DFT results

* YSc₃Hf₅Ge₈Se₂₄ (Cm): r2SCAN+D4 mass per unit volume 5.71 g/cm3, ΔE vs. competing phases 37 meV per atom
* Ti₁₃N₁₆ (I4̄3m), face: (1 0 0): r²SCAN average surface energy of the equilibrium crystal shape 1.32 J/m^2, ECS flatness 1, particle elongation (Gibbs–Wulff construction) 1, formation energy at a particle size of 5 nm -1.630 eV per atom
* Ba2HfOsO6 (Fm-3m), neutral O vacancy: GGA-PBEsol ΔM_tot per vacancy 0.08 μ_B
* Sn2AsTe (R3m): r2SCAN+rVV10 G 9 GPa, Young's modulus E 26 GPa
* ordered K₁.₅Li₂.₅Bi (P3̄m1): GGA-PBEsol B0 10 GPa
* NaW5ReAsTe7 (P1): r²SCAN mass per unit volume 9.28 g/cm3, ΔE vs. competing phases 63 meV per atom, energy of cohesion 4.64 eV per atom, DOS(EF) 0.39 per eV per atom
* Nb6SnSe (Pmma): r²SCAN volume 19.1 Å³ per atom
* tungsten sulfoselenide (WSeS) (Pnnm): HSE06 calculated band-gap energy 1.72 eV; vs experiment: WSeS (P3m1): optical gap 1.84 eV (film, 1 layer, photoluminescence band centre)
* Ta₅C₄H (I4/m), (130) surface: r²SCAN E_vac − EF 3.59 eV
* Zr16ZnAl3C13S7 (P3m1), no spin: r²SCAN ΔHf -1.12 eV per atom
* PbTi₂O₅ (Pmmn), (001) surface: r²SCAN E_surf 0.50 J/m^2
* AuSnO₄ (Cmmm), (130) surface: r²SCAN E_surf 1.09 J/m^2
* TiIr (Cmcm), (010) surface: r²SCAN E_vac − EF 4.19 eV
* Ti₃Ge (I4̄): r²SCAN (remark: the magnetic order is undecided) maximum local magnetic moment 0.41 μ_B, magnetization 0.00 T, magnitude of the spin polarization at the Fermi level 0.00 %, energy of the lowest non-ferromagnetic order relative to the ferromagnetic state -3 meV per magnetic atom
* Mn₂Co₅Ir₁₃ (Cm): r²SCAN ΔHf -0.05 eV per atom
* stolzite (lead tungstate): r²SCAN self-trapping energy for holes 0.21 eV, STH level depth 1.24 eV
* Na₃Dy₄Cu₂₄AuO₃₂ (Im3̄): r2SCAN+U (remark: 4f moments left out) maximum local magnetic moment 0.60 μ_B, magnetization 0.00 T, energy of the lowest non-ferromagnetic order relative to the ferromagnetic state -66 meV per magnetic atom
* K₂Sr₄Ti₅O₁₄Cl₂ (Fmm2), (100) surface: r2SCAN+rVV10 IP 6.49 eV
* Pb₃Te₄ (R3̄m), (011̄5) surface: r2SCAN+rVV10 E_vac − EF 4.51 eV
* La₈ZnGa₁₆O₃₅ (C2/m): HSE06 ΔHf -2.32 eV per atom
* Sc2Hf2ZrSi3 (Cmcm), (001) surface: r²SCAN E_surf 1.80 J/m^2
* Nb₃OsO (Im3̄): r²SCAN net spin moment 0.00 μB per atom
* Re₇Os (Fm3̄m): r²SCAN mass per unit volume 21.17 g/cm3, ΔE vs. competing phases 87 meV per atom, energy of cohesion 7.42 eV per atom, DOS(EF) 0.80 per eV per atom
* ZnGa₂TeS₃ (P1): HSE06 calculated band-gap energy 2.65 eV